[PBE] 6H-CSi, neutral missing carbon atom (v_C) (site 3 of 3), 48-atom cell, C-rich: defect formation energy = 3.97 eV
[PBEsol] monoclinic Al4GaP5 in Cm, neutral missing phosphorus atom (v_P) (site 3 of 5), 30-atom cell: mean outward shift of the defect site's first shell of neighbours = -0.216 Å, largest shift of a host atom = 0.352 Å
[HSE06@PBE] rhombohedral Al2GaN3 in R3, boron-on-gallium substitution (B_Ga) (site 1 of 2), 1 in 8: theoretical widest gap near the Fermi level = 4.598 eV, theoretical gap between filled and empty levels = 4.598 eV [measured: Al2GaN3 (alloy, P63mc): band gap 4.87 eV (film, optical transmittance and reflectance)]
[PBE] orthorhombic HfO8TiVZr in Cmm2: density = 5.830 g/cm³, mean distance to the nearest neighbour = 1.930 Å, lattice constant a = 6.592 Å, lattice constant b = 6.766 Å, lattice constant c = 6.342 Å, mean distance from Zr to its 6 nearest neighbours = 2.103 Å
[PBE] TiPt, (100) film, about 9 Å thick: density of states within about 0.2 eV of the Fermi level = 1.247 states/eV per atom
[vdW-DF-C09] trigonal Br6MgSn2 in P-31m, (10-10) face, 18.2 Å film: ionization potential = 5.65 eV
[LDA] monoclinic MoReS4 in Cm, free-standing 2D crystal, 2 layers: density of states within about 0.2 eV of the Fermi level = 0.432 states/eV per atom
[PBE] orthorhombic Al6As2PSb3 in Pmm2: hole mass (harmonic mean over directions) = 0.291 m_e, energy of mixing from Al2AsSb and Al2PSb in the Pmm2 structure = 0.855 meV/atom
[PBEsol] Sn3SiO8 in R-3, Sb substituting for Sn, 1 in 6 (remark: doubtful: the moment doesn't fit the electron count, so bands are partly filled on this k-mesh): net spin moment of the cell = 0.529 μB, largest spin moment on one atom = 0.145 μB
[LDA] cubic CsF6GeRb in F-43m, (110) face, 9.5 Å film: ionization potential = 8.42 eV
[PBEsol] orthorhombic Br3CuRb in Pbcn, (010) face, 18.3 Å film (remark: not the ground state): net moment = 0.17 μB per atom
[WC] wolframite-type O4ScTa in P2/c, (010) face, 5.7 Å film (remark: doubtful: it includes the strain energy of another functional's geometry): surface energy = 0.98 J/m²
[HSE06] trigonal AlAs2Ga2Sb in P3m1, (11-20) face, 10.3 Å film: electron affinity = 4.04 eV
[PBE] Y3TlZnP4 in P-43m, neutral Zn vacancy, 36-atom cell, from the pure elements: defect formation energy = 2.76 eV
[r2SCAN+rVV10] orthorhombic SiTi in Cmmm, (100) face, 9.0 Å film: surface energy = 1.84 J/m²
[PBE] B20 CoGe in P213, (001) face, 4.6 Å film: surface energy = 1.26 J/m²
[rev-vdW-DF2] orthorhombic Mo3Te8W in Pmm2, neutral molybdenum-on-tellurium antisite defect (Mo_Te) (site 3 of 4), 24-atom cell: net spin moment of the cell = 0.003 μB, largest spin moment on one atom = 0.001 μB
[PBEsol] trigonal Cu2HfP2 in P-3m1: density of states within about 0.2 eV of the Fermi level = 0.129 states/eV per atom
[PBEsol] CrB-type CaSi: density of states within about 0.2 eV of the Fermi level = 0.481 states/eV per atom
[PBEsol] monoclinic AlAs2Ga3P2 in Pm: transverse speed of sound in a polycrystal = 3.268 km/s, elastic Debye temperature = 389.0 K
[PET-OMat-S (machine-learned potential)] tetragonal BNi2 in I4/mcm, (101) face, 8.1 Å film: surface energy = 2.27 J/m²
[MACE-MPA-0 (machine-learned potential)] Na2Te in Fm-3m, (111) surface, 4.1 Å film: surface energy = 0.22 J/m²
[LDA] orthorhombic NbO4W in Cmmm, (100) face, 3.5 Å film: density of states within about 0.2 eV of the Fermi level = 0.588 states/eV per atom
[PBEsol] triclinic C3Hf4N5Zr4 in P1, neutral missing zirconium atom (v_Zr) (site 2 of 4), 32-atom cell, from the pure elements: defect formation energy = 4.93 eV
[PBE] tetragonal LiMg6MnO8 in P4/mmm, hydrogen-on-oxygen substitution (H_O) (next to 6 Mg), 1 in 16 (remark: doubtful: it includes the strain energy of another functional's geometry): substitution energy = 5.05 eV
[r2SCAN+D3(BJ)+SOC] AsGa, (110) face, 4.1 Å film (remark: doubtful: it includes the strain energy of another functional's geometry): surface energy = 0.68 J/m² [measured: surface energy 0.86 J/m² (zinc-blende, (110) face)]
[PBE] orthorhombic IrSi2Ti in Pmc21: lattice constant a = 3.862 Å, lattice constant b = 4.677 Å, lattice constant c = 6.365 Å, density = 8.557 g/cm³, mean distance to the nearest neighbour = 2.411 Å, shortest distance between two atoms = 2.406 Å
[PET-OMat-S+D3(BJ) (machine-learned potential)] ilmenite CdSnO3 in R-3, (11-20) surface, 8.2 Å film: surface energy = 1.30 J/m²
[PBE+D3(BJ)] rhombohedral AsSSbTe2 in R3m, free-standing 2D crystal, 2 layers: cleavage energy = 0.46 J/m²
[PBE+D3(BJ)] cinnabar (HgS) in P3221, Zn substituting for Hg, 1 in 12: lattice constant a = 4.078 Å, lattice constant c = 9.450 Å, mean distance from the doped site to its 2 nearest neighbours = 2.322 Å, change in volume per atom = -2.674 %
[HSE06] α-SeSn in Pnma, free-standing 2D crystal, 3 layers: ionization potential = 4.69 eV [measured: SeSn (orthorhombic (GeS-type, Pnma)): ionisation energy 4.92 eV ((100) face, XPS secondary cut-off)]
[r2SCAN] pyrite-type CdS2 in Pa-3, Sb substituting for S, 1 in 16 (remark: doubtful): net spin moment of the cell = 0.406 μB, largest spin moment on one atom = 0.081 μB